Calculated properties

1. hexagonal Sr₂Ag₂PSb (P6̄m2), +4.5% (101̄0) biaxial strain: r²SCAN cell volume per atom 28 Å^3/atom
2. cubic BaFeO₃, -1.2% axial strain in the [111] direction: optPBE-vdW net magnetization 0.7 μB per atom; vs measured: unstrained BaFeO3 (cubic perovskite, Pm-3m): saturation moment per atom 0.7 μB (powder, in a saturating field, magnetisation)
3. monoclinic C₁₀H₂₄P₂O₄ (C2/m), -1% axial strain in the [001] direction: rVV10 lattice parameter a 12.44 Å, length of lattice vector b 8.657 Å, cell parameter along the c axis 7.922 Å, D_calc 1.207 g/cm³, average nearest-neighbor distance ⟨d_NN⟩ 1.213 Å, minimum distance from O to its nearest neighbors 1.269 Å
4. orthorhombic V₂TaNbO₈ (Cmm2), ferromagnetic order: HSE calculated E_gap 2.4 eV
5. ZrP2O6F2 (P-3m1): DSH calculated E_gap 8.4 eV
6. rhombohedral BiCuO₂ (R3̄m): AM05+U hole eff. mass (directional harmonic avg.) 1.471 mₑ
7. hexagonal BiF₃ (P6₃/mmc), pressure: 10 GPa: HSE06+BSE E_b^exc of the direct-exciton ground state 0.787 eV, E_opt (first bright exciton) 6.279 eV, threshold energy for strong absorption (10 per micrometer) 6.053 eV, optical reflectivity at a wavelength of 589 nm 12.31 %, index of refraction at 589 nm 2.081; vs measured: BiF3 (phase not stated) at ambient pressure: refractive index 1.64 (at 10000 nm)
8. monoclinic Sr₂CaHf₃O₉ (Pm): r2SCAN+D3(BJ) (remark: doubtful) hole eff. mass (directional harmonic avg.) 1.023 mₑ
9. hexagonal SrNiO₃, +2.4% (112̄0) biaxial strain, out-of-plane dimension fixed: AM05 (remark: doubtful) hole eff. mass (directional harmonic avg.) 3.295 mₑ
10. orthorhombic ordered Mg₀.₅Hg₀.₅Te (Fdd2): r²SCAN calculated E_gap 1.2 eV
11. LiLa2RuO6 (P21/c), +2% uniaxial strain along [100], other dimensions held: r²SCAN net magnetization 0.3 μB per atom
12. tetragonal PdPtSi₂ (P4mm), +1% axial strain in the [100] direction: DFT-LDA calculated E_gap 0.0 eV
13. hexagonal LiTaTe₂ (P6₃/mmc): PET-MAD-S 1.6 (machine-learned potential) softest optical mode frequency at q = 0 (negative if unstable) 31.46 cm-1
14. tetragonal KNaMnH₆ (I4̄m2): DSH net magnetization 0.3 μB per atom
15. tetragonal Ba₂ZrSnO₆ (P4/mmm): GGA-PBEsol calculated direct band gap 2.615 eV; vs measured: BaZr0.5Sn0.5O3 (alloy, Pm-3m): band gap 4.2 eV (UV-vis diffuse reflectance at room temperature)
16. NiPt5Zn4 (P4/mmm): rVV10 orbital moment of the most magnetic element 0.049 μB, VRH Poisson's ratio 0.349, longitudinal acoustic velocity (polycrystalline average) 4.132 km/s, transverse acoustic velocity v_T in polycrystalline form 1.990 km/s, Debye temperature (elastic) 271.8 K